Simulation summary

| Compound | Symmetry | Functional | Calculated Eg [eV] | lab value |
|---|---|---|---|---|
| rhombohedral Cu6NiS7 | R3, #146 | DFT (r2SCAN) | 0.00 | - |
| RbMnTe2 | I-4m2 | hybrid DFT (HSE06) | 0.00 | - |
| Mg2SiSe4 | Pna21 | DFT (r2SCAN) | 2.39 | - |
| triclinic Sr2C3ON4(CO3) | P1, #1 | DFT (r2SCAN) | 2.48 | - |
| monoclinic Cu2MnFeS4 | Pm, #6 | DFT (r2SCAN) | 0.00 | - |
| Lu3O4I | Cmcm | DFT (PBE) | 3.69 | - |
| rhombohedral Pb2GaSbO6 | R3, #146 | hybrid DFT (HSE06) | 2.42 | - |
| monoclinic HgWO4 (mercuric tungstate) | C2/c, #15 | hybrid DFT (HSE06) | 3.89 | - |
| Mn3OF4 | C2/c | r2SCAN+U | 2.24 | - |
| orthorhombic YAlF6 | Imma, #74 | hybrid DFT (HSE06) | 9.51 | - |
| orthorhombic Na2Mn4CdP4 | Pmm2, #25 | DFT (r2SCAN) | 0.69 | - |
| rhombohedral Ba2AgO2Cl | R-3m, #166 | hybrid DFT (HSE06) | 4.03 | - |
| trigonal iron thiogallate | - | hybrid DFT (HSE06) | 1.79 | - |
| CuPt-ordered Ga2AsP | R3m, #160 | hybrid DFT (HSE06) | 1.92 | Ga2AsP (alloy, F-43m): band gap = 2.0 eV (300 K) |
| CsCuO2 | Cmcm | hybrid DFT (HSE06) | 3.00 | - |
| orthorhombic Li3CuSiO4 | Fmm2, #42 | hybrid DFT (HSE06) | 3.74 | - |
| monoclinic Bi2O2(TeO3) | Cm, #8 | r2SCANh | 2.98 | Bi2O2(TeO3) (Aem2): band gap = 3.21 eV |
| trigonal Li2SnSe3 | P-31m, #162 | hybrid DFT (HSE06) | 1.27 | - |
| hexagonal Lu7Ag6F27 | P-6, #174 | hybrid DFT (HSE06) | 4.57 | - |
| rhombohedral LaAlO3 | R-3c | r2SCANh | 5.23 | band gap = 5.6 eV (perovskite) |
| orthorhombic Cs3InSn4 | Cmcm, #63 | hybrid DFT (HSE06) | 1.15 | - |
| monoclinic PdSc2O2S2 | C2/m, #12 | GW (G0W0@r2SCAN) | 1.80 | - |
| monoclinic Li3Cu3V2O8 | Pm, #6 | an optimally tuned hybrid with spin-orbit coupling | 2.78 | - |
| LiEuOTe | P4/nmm | DFT (r2SCAN) | 0.00 | - |
| triclinic Lu6PtI10 | P-1, #2 | r2SCAN+rVV10 | 1.07 | - |
| SnP2Se3S3 | R3 | HSE06+D3 | 1.64 | - |
| monoclinic SBr2 (sulfur(II) bromide) | P21, #4 | rev-vdW-DF2 | 1.00 | - |
| cubic KBaCoF6 | F-43m, #216 | r2SCAN+U | 3.85 | - |
| B8 baria | - | hybrid DFT (HSE06) | 3.81 | BaO (phase not stated): band gap = 3.98 eV (2 K, direct, at X) |
| monoclinic CuTiF4 | P21/c, #14 | r2SCAN+rVV10 | 0.76 | - |
| monoclinic Ag2BiTeI3 | Cm, #8 | hybrid DFT (HSE06) | 1.51 | - |
| Tl3BiS3 | R3m | hybrid DFT (HSE06) | 1.71 | - |